Computed values

LaYFe2C4 (P1, No. 1), superlattice with a 2 + 2 repeat by DFT-r2SCAN (remark: doubtful) -> E_form -0.27 eV/atom
Ir2SnPb (P-6m2, No. 187) by DFT-HSE06 (remark: doubtful: it includes the strain energy of another functional's geometry) -> E_form -0.11 eV/atom
InGaPSb (P222_1, No. 17) by DFT-PBEsol -> E_form -0.12 eV/atom
Zr4S5Se2Te (P3m1, No. 156) by HSE06+D3(BJ) (remark: doubtful: it includes the strain energy of another functional's geometry) -> E_form -1.64 eV/atom
TiPd2 (I4/mmm, No. 139) by SevenNet-0 (machine-learned potential) -> E_form -0.65 eV/atom
Co2HfSi2 (I4/mmm, No. 139) by LAK (remark: doubtful: it includes the strain energy of another functional's geometry) -> E_form -0.53 eV/atom
Sr2MgZnN (P4/mmm, No. 123) by DFT-PBEsol -> E_form -0.35 eV/atom
USi2 (uranium disilicide) (I4_1/amd, No. 141) by optB86b-vdW (remark: doubtful: it includes the strain energy of another functional's geometry) -> E_form -0.27 eV/atom; vs experiment: formation enthalpy = -131 kJ/mol (direct-reaction calorimetry)